{"formula": "orthorhombic YTaSi2(010) slab", "sg": "Pmc2_1", "case": "15.9 Å film", "xc": "PBE", "remark": "doubtful: it includes the strain energy of another functional's geometry", "γ_surf [J m-2]": 1.50}
{"formula": "tetragonal YTaO4", "sg": "I-4m2", "xc": "MS2", "remark": "doubtful: it includes the strain energy of another functional's geometry", "formation energy from the elements [eV atom⁻¹]": -3.33, "lab value": "YTaO4 (M' monoclinic, P2/c): formation enthalpy = -3.571 eV/atom (powder, 298 K, oxide melt solution calorimetry with literature oxide enthalpies)"}
{"formula": "monoclinic HfTiS2Se2", "sg": "Pm", "case": "two-dimensional (2D) nanosheet, 1 layer", "xc": "PBE+D3(BJ)", "remark": "doubtful", "electronic DOS in a window of about ±0.2 eV centered on the Fermi energy [states/eV per atom]": 0.091}
{"formula": "wurtzite ZnO", "case": "nitrogen dopant on an oxygen site, 1 in 18", "xc": "PBEsol+D3", "net spin magnetization integrated over the cell [μB]": 0.999, "largest on-site spin moment [μB]": 0.389}
{"formula": "cubic Mg4SnPbO8", "sg": "F-43m", "xc": "LDA", "mean atomic volume [Å³ per atom]": 11.2}
{"formula": "tetragonal Rb2TeBr5Cl", "sg": "I4mm", "xc": "MACE-MPA-0 (machine-learned potential)", "highest zone-center phonon frequency of the computed cell [cm⁻¹]": 233.3}
{"formula": "trigonal TiTaNbC3(11-20) slab", "sg": "P3m1", "case": "9.3 Å film", "xc": "PBE", "workfunction [eV]": 3.83}
{"formula": "monoclinic W2S3Se", "sg": "Cm", "case": "two-dimensional (2D) nanosheet, 2 layers", "xc": "HSE06", "calculated Eg (direct) [eV]": 2.111}
{"formula": "cubic MoCo3(111) slab", "sg": "Pm-3m", "case": "6.1 Å film", "xc": "PBEsol", "electronic DOS in a window of about ±0.2 eV centered on the Fermi energy [states/eV per atom]": 1.345, "electron spin polarization in an energy window around EF [%]": -30.75, "largest on-site spin moment [μB]": 0.652}
{"formula": "monoclinic Rh3Te4", "sg": "C2/m", "xc": "SevenNet-0 (machine-learned potential)", "mean atomic volume [Å³ per atom]": 22.5}
{"formula": "orthorhombic Pt2GeSi(010) slab", "sg": "Pmc2_1", "case": "12.0 Å film", "xc": "PBEsol", "electronic DOS in a window of about ±0.2 eV centered on the Fermi energy [states/eV per atom]": 0.452}
{"formula": "orthorhombic Ga2PAs(100) slab", "sg": "Pmn2_1", "case": "5.9 Å film", "xc": "HSE06@PBE", "calculated Eg (direct) [eV]": 0.857, "lab value": "GaP0.5As0.5 (alloy, F-43m): smallest direct gap = 2.04 eV (polycrystal, 1e+17 carriers per cm³, 300 K, electroreflectance)"}
{"formula": "orthorhombic AlB3P2Sb2", "sg": "Cmm2", "case": "zinc dopant on a boron site (next to 2 P and 2 Sb), 1 in 12", "xc": "optB88-vdW", "electronic DOS in a window of about ±0.4 eV centered on the Fermi energy [states/eV per atom]": 0.149}
{"formula": "monoclinic Sc5InN6", "sg": "C2/m", "xc": "r2SCAN", "calculated largest eigenvalue gap in the neighborhood of the Fermi level [eV]": 1.003, "calculated E_LUMO − E_HOMO [eV]": 1.003}
{"formula": "monoclinic Ti2GeSiO8", "sg": "C2", "xc": "r2SCAN", "calculated energy gap [eV]": 4.58}
{"formula": "trigonal LiNbO3(11-20) slab", "case": "10.3 Å film", "xc": "HSE06", "calculated Eg (direct) [eV]": 4.491, "lab value": "bulk LiNbO3 (R3c): smallest direct gap = 4.3 eV (single crystal, 298 K, direct transition)"}
{"formula": "rhombohedral ZnGeN2(11-20) slab", "sg": "R3m", "case": "8.0 Å film", "xc": "LDA", "EA [eV]": 5.33}
{"formula": "rhombohedral Cd5SeTe4", "sg": "R3m", "xc": "bond-order (force field)", "incompressibility [GPa]": 39}
{"formula": "monoclinic BiSbSTe2", "sg": "C2/m", "xc": "PBE", "mean atomic volume [Å³ per atom]": 33.7}
{"formula": "TiS2", "sg": "P-3m1", "case": "sheet, 1 layer", "xc": "PBE+D3(BJ)", "average distance from each atom to its closest neighbor [angstrom]": 2.415, "thickness d from the bottommost to the topmost atom [angstrom]": 2.866, "cell length a [angstrom]": 3.367}
{"formula": "PtPdSe2S2", "case": "two-dimensional (2D) nanosheet", "xc": "PBE0@PBE", "remark": "doubtful", "IP [eV]": 6.74}
{"formula": "orthorhombic HfZr3N4", "sg": "Cmmm", "case": "niobium dopant on a hafnium site, 1 in 4", "xc": "r2SCAN", "electronic DOS in a window of about ±0.4 eV centered on the Fermi energy [states/eV per atom]": 0.317}
{"formula": "ScAlN2", "sg": "C2/m", "xc": "WC", "calculated energy gap [eV]": 0.73}
{"formula": "orthorhombic Hf3C2N(010) slab", "sg": "Immm", "case": "4.6 Å film", "xc": "PBEsol", "remark": "doubtful", "electronic DOS in a window of about ±0.2 eV centered on the Fermi energy [states/eV per atom]": 0.207}